Calculated properties

formula, symmetry, system, experimental value, method, remark, result
Al10 Au2 Eu1, "Cmcm, No. 63", -, -, PBE+U, -, lattice constant a 9.409 angstrom; lattice parameter b 10.70 angstrom; lattice constant c 9.383 angstrom
P2 Se3 Ti3, "P-62m, No. 189", -, -, GGA-PBE, -, lattice constant a 7.116 angstrom; lattice constant c 3.342 angstrom; D_calc 5.013 g/cm^3; mean nearest-neighbor separation 2.527 angstrom
C4 Hf1 Mo1 Ta2, "R3m, No. 160", -, -, r²SCAN, -, lattice constant a 3.166 angstrom; lattice constant c 31.03 angstrom; D_calc 12.66 g/cm^3; mean nearest-neighbor separation 2.227 angstrom
N4 Nb2 Ta1 Ti1, "P3m1, No. 156", biaxially strained by -3% in the (0001) plane, -, r²SCAN, -, lattice constant a 2.869 angstrom; lattice constant c 11.10 angstrom; D_calc 9.880 g/cm^3; mean nearest-neighbor separation 2.150 angstrom; minimum first-shell coordination distance d_min of N 2.118 angstrom; longest N–neighbour distance in the first coordination sphere 2.190 angstrom
ordered GaP0.5As0.5, "Pmn21, No. 31", [010] axis strained uniaxially by +0.8%, -, GGA-PBEsol, -, lattice constant a 3.925 angstrom; lattice parameter b 7.915 angstrom; lattice constant c 5.514 angstrom; D_calc 4.756 g/cm^3; mean nearest-neighbor separation 2.380 angstrom; minimum first-shell coordination distance d_min of Ga 2.361 angstrom
Ge3Si3N8, Pm, -1.5% uniaxial strain along [100], -, GGA-PBE, -, lattice constant a 7.748 angstrom; lattice parameter b 3.020 angstrom; lattice constant c 7.907 angstrom; D_calc 4.258 g/cm^3; mean nearest-neighbor separation 1.769 angstrom; minimum first-shell coordination distance d_min of Si 1.724 angstrom
LaAl2Ge2, P-3m1, +1.5% biaxial strain in the (0001) plane, "unstrained LaAl2Ge2 (P-3m1): a = 4.297, c = 7.013 Å (diffraction)", GGA-PBEsol, -, lattice constant a 4.338 angstrom; lattice constant c 6.858 angstrom; D_calc 5.024 g/cm^3; mean nearest-neighbor separation 2.669 angstrom; minimum first-shell coordination distance d_min of Al 2.559 angstrom; longest Al–neighbour distance in the first coordination sphere 2.580 angstrom
Sr2RuSnO6, P4/mmm, -, -, GGA-PBE, not the ground state, lattice constant a 4.017 angstrom; lattice constant c 8.190 angstrom; D_calc 6.169 g/cm^3; mean nearest-neighbor separation 2.171 angstrom; minimum first-shell coordination distance d_min of O 2.009 angstrom; longest O–neighbour distance in the first coordination sphere 2.083 angstrom
Al4Sb3P, P-43m, +2% uniaxial strain along [111], -, GGA-PBEsol, -, lattice constant a 6.012 angstrom; D_calc 3.855 g/cm^3; mean nearest-neighbor separation 2.524 angstrom; minimum first-shell coordination distance d_min of Al 2.444 angstrom; longest Al–neighbour distance in the first coordination sphere 2.676 angstrom; average transverse strain -0.430 %
Ni1 Pt1, "R-3m, No. 166", [0001] axis strained uniaxially by +1.2%, -, GGA-PBEsol, -, lattice constant a 2.671 angstrom; lattice constant c 12.70 angstrom; D_calc 16.11 g/cm^3; mean nearest-neighbor separation 2.619 angstrom; minimum first-shell coordination distance d_min of Ni 2.619 angstrom; longest Ni–neighbour distance in the first coordination sphere 2.671 angstrom
TiMo3Se4Te4, Pm, -1.2% biaxial strain in the (001) plane, -, rev-vdW-DF2, -, lattice constant a 6.107 angstrom; lattice parameter b 3.396 angstrom; lattice constant c 13.49 angstrom; D_calc 6.976 g/cm^3; mean nearest-neighbor separation 2.606 angstrom; minimum first-shell coordination distance d_min of Ti 2.510 angstrom
Al1 Co1 Ni1, "I4mm, No. 107", [110] axis strained uniaxially by -1.5%, -, GGA-PBE, -, lattice constant a 2.799 angstrom; lattice constant c 8.856 angstrom; D_calc 6.923 g/cm^3; mean nearest-neighbor separation 2.457 angstrom; minimum first-shell coordination distance d_min of Al 2.453 angstrom; longest Al–neighbour distance in the first coordination sphere 2.467 angstrom
ordered In0.25Ga0.5Al0.25Sb, "R3m, No. 160", biaxially strained by -1.5% in the (0001) plane, -, r²SCAN, -, lattice constant a 4.353 angstrom; lattice constant c 43.72 angstrom; D_calc 5.334 g/cm^3; mean nearest-neighbor separation 2.672 angstrom; minimum first-shell coordination distance d_min of Al 2.661 angstrom; longest Al–neighbour distance in the first coordination sphere 2.666 angstrom
Ru2CoNiAl4, Cmmm, -3% biaxial strain in the (001) plane, -, r²SCAN, -, lattice constant a 5.720 angstrom; lattice parameter b 11.14 angstrom; lattice constant c 3.028 angstrom; D_calc 7.362 g/cm^3; mean nearest-neighbor separation 2.491 angstrom; minimum first-shell coordination distance d_min of Al 2.480 angstrom
Al1 Ga4 In1 Sb6, "Cm, No. 8", biaxially strained by -3% in the (001) plane, -, r²SCAN, -, lattice constant a 14.13 angstrom; lattice parameter b 4.270 angstrom; lattice constant c 12.65 angstrom; D_calc 5.518 g/cm^3; mean nearest-neighbor separation 2.632 angstrom; minimum first-shell coordination distance d_min of Sb 2.601 angstrom
C3 Ge2 Si5, "Cm, No. 8", -, -, GGA-PBEsol, -, lattice constant a 11.96 angstrom; lattice parameter b 3.165 angstrom; lattice constant c 8.650 angstrom; D_calc 3.869 g/cm^3; mean nearest-neighbor separation 2.001 angstrom; lattice angle β of the conventional cell 122.5 deg